HSE06 run on MoF5 (molybdenum pentafluoride) (space group C2/m, no. 12) (remark: it relaxed far from the starting structure) finished: atomic volume = 19.3 Å3/atom [experiment: volume = 14.65 Å³/atom (diffraction)]
PBE run on chalcopyrite copper aluminum telluride finished: atomic volume = 28.1 Å3/atom
r2SCAN, at 300 K with vibrations run on alpha-beryllia finished: atomic volume = 7.0 Å3/atom [experiment: volume = 6.90 Å³/atom (diffraction)]
r2SCAN run on zirconium tin carbide MAX phase finished: compression modulus = 137 GPa
r2SCAN0 run on alpha-Cd3P2 (space group P42/nmc) finished: theoretical energy band gap = 1.56 eV [experiment: band gap = 0.53 eV (300 K)]
revPBE run on Ni3Sn4 (space group C2/m) finished: C33 = 151 GPa, C44 = 57.1 GPa, C66 = 42.6 GPa
rVV10 run on vanadium aluminum carbide MAX phase finished: formation energy from the elements = -0.46 eV/atom [experiment: formation enthalpy = -188 kJ/mol (give or take 0.037, at 298 K, from a reaction's equilibrium temperature)]
r2SCAN+D4 run on Rb4GeP4Se12 (space group Pca2_1, no. 29) finished: cell length a = 14.243 Å, cell parameter along the b axis = 7.358 Å, lattice constant c = 24.406 Å [experiment: a = 14.188, b = 7.357, c = 24.291 Å (293 K, diffraction, on the paper's own axes)]
r2SCAN run on AlB2-type yttrium diboride finished: formation energy from the elements = -0.64 eV/atom
AM05 run on CsGeI3 (cesium germanium triiodide) (space group R3m, no. 160) finished: atomic volume = 43.5 Å3/atom [experiment: volume = 42.79 Å³/atom (293 K, diffraction)]
PBE0 run on Dy2Ba3P4S16 (space group Pbcn, no. 60), structure relaxed at the r²SCAN level (remark: 4f levels left out) finished: theoretical energy band gap = 4.12 eV
r2SCAN+D3 run on sillenite-type bismuth silicon oxide finished: compression modulus = 68 GPa [experiment: bulk modulus = 63 GPa (powder, synchrotron X-ray diffraction under pressure)]
B3LYP run on β-strontium cyanamide, structure relaxed at the r²SCAN level finished: theoretical energy band gap = 4.68 eV
PBEsol run on carlinite (thallous sulfide) finished: formation energy from the elements = -0.31 eV/atom [experiment: Tl2S (R-3): formation enthalpy = -97.1 kJ/mol, or -0.335 eV/atom (298 K)]
PBE0 run on tetragonal sodium thioantimonate (space group P-42_1c, no. 114) finished: cell length a = 7.172 Å, lattice constant c = 7.340 Å [experiment: a = 7.145, c = 7.277 Å (tetragonal)]
PBE+D3 run on GdFe3(BO3)4 (gadolinium iron borate) (space group R32, no. 155) (remark: D3 may have made this false) finished: theoretical energy band gap = 1.03 eV